DFT results

Within PBE+SOC, B1 CdO (under 16 GPa pressure) is found to have a N(E) within ~0.2 eV of E_F of 0.029 states/eV per atom.

Within PBEsol, HfZrN2 [C2/m] (+2.4% shear strain between [100] and [010]) is found to have an average nearest-neighbor distance ⟨d_NN⟩ of 2.235 Å, a distance from zirconium to the closest atom in its first coordination shell of 2.254 Å and a maximum distance from Zr to its first-shell neighbors of 2.311 Å.

Within LDA, Mg2Ni3Ga [R-3m] (+1.5% uniaxial strain along [1-100]) is found to have a V/N of 13.1 Å³/atom.

PdMg [P4/mmm] was studied in PBEsol, where its min. optical phonon freq. at Γ (imag. as negative) equals 239.3 cm^-1.

Within PET-MAD-S 1.6 (machine-learned potential), ZrTaC2 [P4/mmm] (-0.8% biaxial strain in the (001) plane) is found to have a strain energy per atom of 2.986 meV atom⁻¹ and a half-trace of the in-plane stress tensor (compression negative) of -5.069 GPa.

HfNbSe4 [P2/m] (at 4 GPa) was studied in r2SCAN+D3(BJ), where its maximum distance from Se to its first-shell neighbors equals 2.625 Å and its volume strain ε_V equals -7.949 %.

Within PBE, CdAs₂O₆ [P3̄1m] (under biaxial strain of +1.5% in the (0001) plane) is found to have a theoretical band gap of 1.93 eV.

Within PW91, wurtzite BAs [P63mc] is found to have a min. optical phonon freq. at Γ (imag. as negative) of 133.6 cm^-1.

CrZrN₂ [P6̄m2] was studied in WC (remark: not the ground state), where its magnetic moment per atom equals 0.73 Bohr magnetons per atom.

inverse perovskite InSc₃C was studied in MACE-MPA-0 (machine-learned potential), where its polycrystalline shear modulus in the Voigt-Reuss-Hill approximation equals 82.75 GPa, its Hill-averaged Young's modulus equals 194.4 GPa, its elastic stiffness constant C11 equals 195.7 GPa, its elastic stiffness constant C12 equals 51.63 GPa, its elastic stiffness constant C44 equals 90.79 GPa and its VRH Poisson's ratio equals 0.175.

Zn3As2S2Cl8 [C2/m] (at 4 GPa) was studied in PBEsol, where its V/N equals 20.0 Å³/atom.

Within PBE, ordered MgSe₀.₂₅Te₀.₃₇₅S₀.₃₇₅ [Pm] is found to have a V/N of 27.9 Å³/atom.

InBPSb [P3m1] was studied in PBE, where its ΔE_f equals 0.14 eV/atom.

Within PBEsol, NiPdCoRu [Pmmm] (under biaxial strain of -3% in the (001) plane) is found to have a N(E) within ~0.2 eV of E_F of 1.461 states/eV per atom, a spin polarization around the Fermi energy of -6.71 % and a largest single-site spin moment (m_max) of 1.757 μ_B.

ordered Si₀.₅Ge₀.₅ [P6₃/mmc] was studied in PBE, where its N(E) within ~0.2 eV of E_F equals 0.362 states/eV per atom and its mean magnitude of the group velocity on the Fermi surface equals 11.19 10⁵ m/s.

InLuSr₂ [Fm3̄m] was studied in PBEsol, where its ΔE_f equals -0.07 eV/atom.

ordered Zr₀.₂₅Ti₀.₇₅Si₂ [C222] (uniaxially strained by +2% along [100], zero transverse strain) was studied in PBEsol, where its theoretical band gap equals 0.00 eV.

KSbSe2 [P2/c] was studied in PET-MAD-S 1.6 (machine-learned potential) (remark: without LO-TO splitting), where its highest-frequency Γ mode without LO–TO splitting equals 218 cm^-1.

Within LDA, ordered In₀.₃₇₅Ga₀.₆₂₅Te₀.₃₇₅Se₀.₆₂₅ [P3m1] (remark: doubtful: it includes the strain energy of another functional's geometry) is found to have a ΔE_f of -0.40 eV/atom.

Within PBEsol, Cd₃SiO₅ [P4/nmm] (+1% equibiaxial strain in (001), other strain components zero) is found to have a strain energy per atom of 1.905 meV atom⁻¹ and a half-trace of the in-plane stress tensor (compression negative) of 2.652 GPa.

InGaZnO4 [R3m] (+0.8% biaxial strain in the (0001) plane) was studied in PET-OMat-S+D3(BJ) (machine-learned potential), where its V/N equals 12.1 Å³/atom.

Within PBE, θ-Al2O3 [C2/m] (+1% biaxial strain in the (001) plane) is found to have a theoretical band gap of 4.38 eV. Experimentally, unstrained Al2O3 (θ, C2/m) has a band gap of 7.4 eV.

ordered Hf₀.₅Zr₀.₅Cl₄ [P2] was studied in HSE06@PBE, where its theoretical minimum direct energy gap equals 5.221 eV.

In₃As₂Sb [Imm2] was studied in PBE, where its V/N equals 31.8 Å³/atom.

Within PBEsol, CdSnMg₂S₄ [P4/mmm] is found to have a theoretical band gap of 0.00 eV.

ordered Cd₀.₅Hg₀.₅Se [P4̄m2] (+1% equibiaxial strain in (001), other strain components zero) was studied in Stillinger-Weber (force field), where its strain energy per atom equals 2.019 meV atom⁻¹ and its half-trace of the in-plane stress tensor (compression negative) equals 1.139 GPa.

Within r2SCAN, Ag2O [P-3m1] (on the lattice of Ti2O) is found to have a theoretical band gap of 0.00 eV. In the lab, Ag2O (Pn-3m) shows an optical gap of 1.34 eV (roughly, from a Tauc plot that assumes an indirect gap, at an unstated temperature, by diffuse reflectance, on a powder).

Within PET-OMAD-S+D3(BJ) (machine-learned potential), BiSb5Te6 [P3m1] (+2.4% biaxial strain in the (0001) plane) is found to have a V/N of 30.1 Å³/atom.

CaLi₂SiO₄ [P3₁21] (uniaxially strained by +2.4% along [0001], zero transverse strain) was studied in HSE06@PBE, where its theoretical band gap equals 6.55 eV.

Within PBE, a free-standing 2D crystal of SnZrS₄ (in the unit cell of ZrSnSe₄) is found to have a CBM depth below vacuum of 6.25 eV.

Within r2SCAN, B2 NiAl [Pm-3m] is found to have a N(E) within ~0.2 eV of E_F of 0.381 states/eV per atom.

Within PBEsol, BiPtRhLi [F4̄3m] (under 9 GPa pressure) (remark: doubtful: the average over energy may be far from the value at the Fermi level itself, and can even change the other way) is found to have a N(E) within ~0.2 eV of E_F of 0.871 states/eV per atom.